| Crystal | Symmetry | Case | measured | Functional | Remark | Result |
|---|---|---|---|---|---|---|
| LiAgAu2 | F222 | - | - | DFT (PBE) | - | cell volume per atom 17 Å3/atom |
| ordered Al0.5Ga0.5N(1 0 0) surface | P-4m2 | t_film = 4.7 Å | - | r2SCAN+D3(BJ) | - | conduction band minimum below the vacuum level 3.7 eV |
| ordered InP0.5As0.25Sb0.25(0 1 0) surface | Cm | t_film = 10.9 Å | - | r2SCAN meta-GGA | - | calculated minimum direct energy gap 1.011 eV |
| D019 WIr3 | - | Re dopant on a W site (Re_W), substitution level 1/6 | - | r2SCAN meta-GGA | - | density of states within about 0.4 eV of the Fermi energy 0.599 states/eV per atom |
| LiPd2Sn | Fm-3m | Pt substituting for Pd, 1 in 16 | - | DFT (PBEsol) | doubtful: it includes the strain energy of another functional's geometry | substitution energy E_sub 0.0 eV |
| cubic mercuric telluride(1 1 0) surface | F-43m | t_film = 9.2 Å | HgTe (F-43m): ionisation energy 5.5 eV (photoelectric threshold) | DFT (PBE) | - | ionization potential (IP) 4.8 eV |
| Al2InB3N6 | Cm | - | - | DFT (PBEsol) | - | electron effective mass 0.42 m_0 |
| TiMn2Sn(1 0 0) surface | Ama2 | t_film = 6.6 Å | - | PW91 | doubtful | density of states within about 0.2 eV of the Fermi energy 0.954 states/eV per atom; spin polarisation near the Fermi level -25.02 %; maximum site-projected spin moment 2.946 μB |
| ordered Ti3In0.5Al0.5C | P4/mmm | Zn dopant on an Al site (Zn_Al), substitution level 1/4 | - | DFT (PBE) | - | density of states within about 0.4 eV of the Fermi energy 0.650 states/eV per atom |
| TaS2 | R-3m | sheet, 1 layer | TaS2 (P63/mmc): work function 5.6 eV | PBE+D3(BJ) | - | work function φ 5.0 eV |
| ordered Zn0.8Cd0.2S0.8Se0.2 | Cm | - | - | mBJ | - | calculated band gap 3.1 eV |
| HfMoSe4 | P-3m1 | Sb dopant on a Se site (Sb_Se) (site 2 of 4), Sb doping level: 12.5% | - | PBE+D3(BJ) | - | density of states within about 0.4 eV of the Fermi energy 0.247 states/eV per atom |
| KCo2SbAs(1 0 0) surface | I4mm | t_film = 3.8 Å | - | DFT (PBEsol) | - | work function φ 4.3 eV |
| AlInGaPSb2 | P21 | Ni dopant on a Ga site (Ni_Ga), substitution level 1/4 | - | r2SCAN meta-GGA | doubtful: the moment doesn't fit the electron count, so bands are partly filled on this k-mesh | calculated energy separation between the highest filled and lowest empty states 0.000 eV |
| Mo5B2Si T2 phase | - | - | - | DFT (PBEsol) | - | density of states within about 0.4 eV of the Fermi energy 0.612 states/eV per atom |
| Li2IrReO6 | R3 | neutral native Li interstitial (Li_i), 40-atom supercell, referenced to the pure elements | - | DFT (PBEsol) | - | ΔEf -1.7 eV |
| HfSn3O8 | P3m1 | - | - | r2SCAN meta-GGA | doubtful: it includes the strain energy of another functional's geometry | formation enthalpy -1.9 eV atom⁻¹ |
| MoTe2 | - | sheet | - | DFT (PBE) | - | cell parameter a 3.545 Å; thickness t measured between outermost atomic centres 3.613 Å |
| O3-potassium chromium disulfide | - | Na dopant on a K site (Na_K), substitution level 1/7 | - | r2SCAN meta-GGA | - | total magnetization of the cell 21 μB; maximum site-projected spin moment 3.094 μB |
| LiInAsCl | R3m | - | - | DFT (PBEsol) | - | cell volume per atom 26 Å3/atom |
| K2PtH4(1 0 0) surface | I4/mmm | t_film = 11.3 Å | - | DFT (PBE) | - | conduction band minimum below the vacuum level 2.1 eV |
| Ag4OS | P-43m | F substituting for O, 1 in 4 | - | r2SCAN meta-GGA | - | calculated largest energy gap near the Fermi level 0.556 eV; calculated energy separation between the highest filled and lowest empty states 0.000 eV |
| ordered MoSSe0.5Te0.5 | P3m1 | neutral antisite Se on the Mo sublattice (Se_Mo) (next to 3 S and 3 Te), 24-atom supercell, referenced to the pure elements | - | SevenNet-0 (machine-learned potential) | doubtful: it includes the strain energy of another functional's geometry | ΔEf 3.3 eV |
| WZ indium(III) phosphide | - | Pb dopant on an In site (Pb_In), substitution level 1/18 | InP (P63mc): band gap 1.42 eV (nanostructure, 300 K, photoluminescence) | HSEsol | - | calculated largest energy gap near the Fermi level 0.315 eV; calculated energy separation between the highest filled and lowest empty states 0.000 eV; total magnetization of the cell 1 μB; maximum site-projected spin moment 0.093 μB |